Q: What does DFT-PBEsol give for LiYS$_2$ (R$\bar{3}$m)?
A: The cell length a is 3.862 angstrom and the unit-cell edge length c is 18.21 angstrom.
Experiment gives it a = 3.898, c = 18.56 Å.

Q: What does DFT (r2SCAN) give for Li-site Cd ($\mathrm{Cd_{Li}}$) in LiAuSn$_2$ (P$\bar{3}$m1) (1 in every 9 substituted)?
A: The cell length a is 4.382 angstrom, the unit-cell edge length c is 5.538 angstrom, the average nearest-neighbor distance at the 8-coordinate dopant site is 2.991 angstrom and the relative change in volume per atom is 0.961 %.

Task: estimate the DFT-PBE result for P-site S ($\mathrm{S_{P}}$) in NaSnP (Cmc2$_1$) (biaxially strained by +1% in the ordered crystal's own (10$\bar{1}$0) plane, 1 out of 8).
Answer: cell length a 3.971 angstrom, unit cell dimension b 6.792 angstrom, unit-cell edge length c 11.86 angstrom, average nearest-neighbor distance at the 6-coordinate dopant site 2.837 angstrom and relative change in volume per atom 0.077 %

Q: What does DFT (r2SCAN) give for vanadium-site Mn ($\mathrm{Mn_{V}}$) in TiVGe$_4$ (F222) (1 in every 6 substituted) (remark: doubtful)?
A: The cell length a is 4.945 angstrom, the unit cell dimension b is 8.533 angstrom, the unit-cell edge length c is 8.680 angstrom, the average nearest-neighbor distance at the 10-coordinate dopant site is 2.773 angstrom and the relative change in volume per atom is 0.862 %.

Task: estimate the DFT-PBE result for Ba2SrHfTi2O9 (P3m1).
Answer: cell length a 5.734 angstrom and unit-cell edge length c 7.038 angstrom

Task: estimate the DFT-PBEsol result for As substituting for S (next to 1 Cd and 3 Hg) in CdHgS2 (P3m1) (1 in 18).
Answer: cell length a 4.146 angstrom, unit-cell edge length c 6.793 angstrom, average nearest-neighbor distance at the 4-coordinate dopant site 2.555 angstrom and relative change in volume per atom 0.514 %

Q: What does PBE+D3(BJ) give for ZrSSe (C2/m)?
A: The cell length a is 13.35 angstrom, the unit cell dimension b is 3.689 angstrom, the unit-cell edge length c is 6.376 angstrom and the cell angle beta (conventional cell) is 117.7 °.

Q: What does DFT-PBEsol give for a 2D sheet of NbWS$_2$Te$_2$?
A: The cell length a is 3.410 angstrom, the unit cell dimension b is 5.918 angstrom, the mean distance to the closest neighbouring atom is 2.514 angstrom, the geometric thickness (center to center of the outermost atoms) is 3.378 angstrom and the average distance from Te to its 3 nearest neighbors is 2.756 angstrom.

Task: estimate the DFT-PBEsol result for In-site Sn ($\mathrm{Sn_{In}}$) in InAl$_2$P$_2$As (P3m1) (1 in every 4 substituted).
Answer: cell length a 4.010 angstrom, unit-cell edge length c 9.870 angstrom, average nearest-neighbor distance at the 4-coordinate dopant site 2.555 angstrom and relative change in volume per atom 0.255 %

Task: estimate the DFT-PBE result for Al substituting for Zn in MgZnSe2 (R-3m) (1 in 7).
Answer: cell length a 3.852 angstrom, unit-cell edge length c 18.89 angstrom, average nearest-neighbor distance at the 6-coordinate dopant site 2.626 angstrom and relative change in volume per atom 0.251 %

Task: estimate the DFT-PBEsol result for N substituting for C (site 5 of 8) in 24R-SiC (R3m) (12.5% N).
Answer: cell length a 3.076 angstrom, unit-cell edge length c 59.99 angstrom, average nearest-neighbor distance at the 4-coordinate dopant site 1.890 angstrom and relative change in volume per atom -1.060 %

Task: estimate the PBE+D3(BJ) result for V substituting for Ti in HfTiCl8 (P2) (1 in 4).
Answer: cell length a 6.066 angstrom, unit cell dimension b 7.306 angstrom, unit-cell edge length c 6.239 angstrom, average nearest-neighbor distance at the 6-coordinate dopant site 2.341 angstrom and relative change in volume per atom -0.466 %

Task: estimate the DFT-PBE result for ordered NiGe$_{0.5}$Si$_{0.5}$ (P2$_1$/m).
Answer: cell length a 5.291 angstrom, unit cell dimension b 3.406 angstrom, unit-cell edge length c 5.764 angstrom, volumetric mass density 6.973 g/cm3, mean distance to the closest neighbouring atom 2.316 angstrom and cell angle beta (conventional cell) 90.06 °

Q: What does PBE+D3(BJ) give for a Sb substitutional ($\mathrm{Sb_{Se}}$) in trigonal selenium (P3$_2$21) (1 in every 27 substituted)?
A: The cell length a is 4.066 angstrom, the unit-cell edge length c is 5.158 angstrom, the average nearest-neighbor distance at the 2-coordinate dopant site is 2.678 angstrom and the relative change in volume per atom is 0.764 %.

Task: estimate the DFT-PBE result for ordered In$_{0.5}$Ga$_{1.5}$O$_3$ (Cm).
Answer: cell length a 12.80 angstrom, unit cell dimension b 3.177 angstrom and unit-cell edge length c 6.010 angstrom

Task: estimate the DFT-PBEsol result for tetragonal Na3PS4 (P-421c).
Answer: cell length a 6.887 angstrom, unit-cell edge length c 7.018 angstrom, volumetric mass density 2.277 g/cm3, mean distance to the closest neighbouring atom 2.347 angstrom and average distance from P to its 4 nearest neighbors 2.060 angstrom
When Na3PS4 (P-421c) is measured, a = 6.952, c = 7.076 Å (tetragonal, diffraction). When Na3PS4 (cubic, I-43m) is measured, the density is 2.2 g/cm³ (approximate value).

Q: What does DFT (r2SCAN) give for Fe-site Mn ($\mathrm{Mn_{Fe}}$) in BaFe$_2$Al$_9$ (P6/mmm) (1 in every 4 substituted)?
A: The cell length a is 7.998 angstrom, the unit-cell edge length c is 3.946 angstrom, the average nearest-neighbor distance at the 9-coordinate dopant site is 2.507 angstrom and the relative change in volume per atom is 1.681 %.

Q: What does PBE+D3(BJ) give for a substitutional bromine impurity at the tellurium site in hexagonal WVS2Te2 (P-6m2, hexagonal) (1 of 8 replaced)?
A: The cell length a is 3.268 angstrom, the unit-cell edge length c is 13.06 angstrom, the average nearest-neighbor distance at the 3-coordinate dopant site is 2.519 angstrom and the relative change in volume per atom is -0.074 %.

Q: What does DFT-PBE give for willemite-II Si3N4 (I-43d)?
A: The cell length a is 6.492 angstrom.

Task: estimate the DFT (r2SCAN) result for beta-molybdenum disilicide.
Answer: cell length a 4.584 angstrom and unit-cell edge length c 6.577 angstrom
As measured, it has a = 4.596, c = 6.55 Å (β, CrSi2 type).

Task: estimate the DFT-PBE result for Ga-site Ge ($\mathrm{Ge_{Ga}}$) (site 2 of 3) in ordered FeGa$_{1.5}$Al$_{1.5}$ (P2/m) (1 in every 12 substituted).
Answer: cell length a 6.271 angstrom, unit cell dimension b 6.526 angstrom, unit-cell edge length c 6.244 angstrom, average nearest-neighbor distance at the 2-coordinate dopant site 2.295 angstrom and relative change in volume per atom -0.071 %

Q: What does PBE+D3(BJ) give for In$_4$Ga$_2$Se$_3$S$_3$ (Cm)?
A: The cell length a is 11.16 angstrom, the unit cell dimension b is 3.921 angstrom, the unit-cell edge length c is 14.04 angstrom, the volumetric mass density is 5.374 g/cm3, the mean distance to the closest neighbouring atom is 2.560 angstrom and the cell angle beta (conventional cell) is 110.5 °.

Task: estimate the DFT-PBE result for Mg2BeCd2Te5 (R3m).
Answer: cell length a 4.505 angstrom and unit-cell edge length c 55.93 angstrom

Task: estimate the DFT (r2SCAN) result for Ag3Sn (R-3m).
Answer: cell length a 5.969 angstrom, unit-cell edge length c 7.320 angstrom, volumetric mass density 9.755 g/cm3, mean distance to the closest neighbouring atom 2.985 angstrom and average distance from Sn to its 12 nearest neighbors 2.986 angstrom
As measured, Ag3Sn (Cu3Ti type (oP8), Pmmn) has a density of 9.93 g/cm³.